Calculated properties

## trigonal TlScMo2O8 (No. 164)
r2SCAN results
mass density: 4.35 g cm⁻³
ΔE vs. competing phases: 7 meV/atom
crystal binding energy relative to isolated atoms: 5.73 eV atom⁻¹

## alpha-Zn3V2O8
G0W0 with spin-orbit coupling results
calculated band gap: 4.70 eV
measured: band gap = 2.96 eV (powder, UV-vis absorption edge with integrating sphere)

## HfTi3N (Pmn21)
r²SCAN+rVV10, for the best-conducting or the mean polarisation results
remark: above a zero of ε1 at 0.28 eV that is too damped to count
first plasmon energy Ep (best-conducting or mean polarisation): 16.51 eV

## CaCuGe (P-6m2)
r2SCAN results
charge-current spin polarization Pj (majority spin positive): 0.00 %
lowest plasma frequency ωp along any direction: 4.42 eV
largest principal value of the plasma frequency tensor: 6.53 eV
ρλ product: 14.9 10⁻¹⁶ Ω m²
ρλ figure of merit along the optimum axis: 10.2 10⁻¹⁶ Ω m²
product of bulk resistivity and mean free path along the least favourable axis: 19.4 10⁻¹⁶ Ω m²

## monoclinic Cu5V2O10 (No. 14), gap: HSE06, wavelength: 589, thickness: 30
r²SCAN+U with independent particles and HSE06's gap, at 589 nm results
real part of the refractive index at 589 nm (provided the direct gap exceeds the photon energy): 2.35
birefringence Δn at 589 nm for a photon energy below the direct gap: 0.130

## MnPt7 (Fm-3m)
Meep, on r²SCAN results
extinction ratio of the wire-grid polariser at a wavelength of 365 nm: 27.2 dB
365 nm transmittance as a wire-grid polarizer: 69 %

## monoclinic BaGe7N10 (No. 7)
r2SCAN results
mass density: 5.21 g cm⁻³
ΔE vs. competing phases: 29 meV/atom
crystal binding energy relative to isolated atoms: 4.57 eV atom⁻¹

## tetragonal Li2CaSiO4 (No. 121)
r²SCANh, of the electrons alone, at long wavelengths results
linear birefringence: 0.021
optical refractive index: 1.681

## tetragonal Ga2AlSb3 (No. 119)
r²SCAN+rVV10 results
lattice thermal conductivity along the most conductive direction at room temperature (BTE, r2SCAN): 39.97 W/(m·K)

## monoclinic Ag2In2Se3S (No. 5)
r²SCAN+rVV10 results
cell volume per atom: 26.4 Å³/atom

## ScHf2N3 (P-3m1)
the bands' velocities (r²SCAN, with PBEsol's spin-orbit correction) results
ħω_p (r2SCAN, incl. any SOC correction): 7.07 eV

## orthorhombic Sc3NiC4 (No. 71)
r2SCAN results
⟨ε2^inter⟩ (λ = 800–2500 nm): 25.4
volume-normalized absorption cross-section of a small spherical particle in water, averaged over λ = 700–1350 nm: 7.4 μm² per μm³
volume-normalized absorption cross-section of a small spherical particle in water, averaged over λ = 400–700 nm: 16.3 μm² per μm³

## monoclinic Mg3Se2S (No. 9)
r2SCAN results
mass density: 2.92 g cm⁻³
ΔE vs. competing phases: 17 meV/atom
crystal binding energy relative to isolated atoms: 3.71 eV atom⁻¹

## rhombohedral RbBiS2 (No. 166)
r²SCAN+rVV10 results
mass density: 5.25 g cm⁻³
ΔE vs. competing phases: -54 meV/atom
crystal binding energy relative to isolated atoms: 3.32 eV atom⁻¹

## monoclinic MnV4O12 (No. 5)
r²SCAN+U results
bulk modulus: 57 GPa

## cubic Zn3BeSe4 (No. 215), temperature: 300, grain: 1
Boltzmann equation in r²SCAN results
lattice thermal conductivity (κxx + κyy + κzz)/3 at room temperature (r2SCAN, BTE): 15.97 W/(m·K)
minimum principal component of κph(300 K) from the BTE at the r²SCAN level: 15.97 W/(m·K)
r2SCAN Boltzmann-transport lattice thermal conductivity anisotropy (highest/lowest direction) at room temperature: 1.00
mean phonon Γ/ω at room temperature (r2SCAN BTE): 0.66 %
off-diagonal fraction κOD/κL at room temperature (BTE, r2SCAN): 0.94 %
average lattice thermal conductivity at room temperature for a grain size of 1 nm (BTE, r2SCAN): 0.566 W/(m·K)